Pb3SnSe2Te2 (space group Cm), (010)-oriented surface, slab thickness = 4.4 Å by HISS => theoretical band gap 1.8 eV
ScHfCoZn (space group P4mm) by r2SCAN => theoretical band gap 0.0 eV
iridium oxide (space group P4_2/mnm), (101)-oriented surface, slab thickness = 10.3 Å by LDA => theoretical band gap 0.0 eV; vs measured: bulk IrO2 (rutile, P42/mnm): band gap 0 eV (metallic, no gap)
Pt8Bi (space group C2/m) by HSE06 => theoretical band gap 0.0 eV
NaScS2 (space group R-3m), (11-20) surface, 3.7 Å film by LDA => theoretical band gap 2.7 eV
lithium azide (LiN3) (space group C2/m), (010)-oriented surface, slab thickness = 9.9 Å by HISS => theoretical band gap 5.8 eV
Y3Ir (space group Pnma), (100)-oriented surface, slab thickness = 10.7 Å by HSE06 => theoretical band gap 0.0 eV; vs measured: bulk Y3Ir (Pnma): band gap 0 eV (metallic, no gap)
TiPtCu2 (space group P2_1/m) by PBEsol => theoretical band gap 0.0 eV
CoPt2Cu (space group R3m) by PBEsol+DMFT => theoretical band gap 0.0 eV
Ba2SrPbO5 (space group P-42m) by rev-vdW-DF2 => theoretical band gap 0.6 eV
ordered Cd0.2Hg0.8Se0.4Te0.6 (space group I-4m2), (100)-oriented surface, slab thickness = 6.8 Å by AM05 => theoretical band gap 0.9 eV
Pd2B (space group Pnnm) by r²SCAN+SOC => theoretical band gap 0.0 eV
Fe4Ge (space group I4/m) by HSE12s => theoretical band gap 0.0 eV
ScHfIr2, (100) surface slab, ≈9-Å-thick layer, film plane {110} in the underlying cubic frame, outermost Ir exchanged for Pt by MS1 => theoretical band gap 0.0 eV
Zr2CoNi (space group P2_1/m), (010)-oriented surface, slab thickness = 8.0 Å by r2SCAN => theoretical band gap 0.0 eV
Zr8CrFe2Pt (space group C222) by PBEsol+DMFT => theoretical band gap 0.0 eV
Sr2P (space group R-3m), (11-20) surface, 11.1 Å film by r²SCAN+rVV10 => theoretical band gap 0.0 eV
wolframite InTaO4 (space group P2/c), (001) surface, 5.2 Å film by HSEsol => theoretical band gap 4.4 eV
CuAgSb2S4 (space group Pmn2_1) by LAK => theoretical band gap 1.2 eV
Pt2PdGe4 (space group R-3m) by AM05 => theoretical band gap 0.0 eV
La3GaSi (space group P2_1/m), (010)-oriented surface, slab thickness = 9.7 Å by HSEsol+SOC => theoretical band gap 0.0 eV
MgRh4Ge6 (space group I-42m), (001) surface, 9.0 Å film by HSE06 => theoretical band gap 0.0 eV
nickel trifluoride, (11-20) surface slab, ca. 10 Å thick, outermost fluorine exchanged for bromine by HSE06 (remark: doubtful) => theoretical band gap 0.9 eV
ScSH (space group P-6m2), (11-20)-oriented surface, slab thickness = 6.9 Å by r2SCAN => theoretical band gap 1.8 eV
TiMnSe4 (space group C2/m) by HSE06 => theoretical band gap 0.0 eV
In3BiSe (space group P2_1/m) by HISS+SOC => theoretical band gap 0.0 eV
GaAlBP3 (space group P1) by PBEsol => theoretical band gap 0.7 eV
Y5N (space group R-3m), (11-20)-oriented surface, slab thickness = 5.2 Å by HSE06 => theoretical band gap 0.0 eV
BaPd2InGe (space group P4/nmm) by HSE06 => theoretical band gap 0.0 eV
Ca2MgAg3 (space group P-3m1), (10-10) surface, 8.7 Å film by HSEsol => theoretical band gap 0.0 eV
titanium monoselenide (space group Pnma), (110)-oriented surface, slab thickness = 6.0 Å by r2SCAN => theoretical band gap 0.0 eV
ordered Al3.5In0.5BN2As3 (space group Pm) by r2SCAN => theoretical band gap 0.0 eV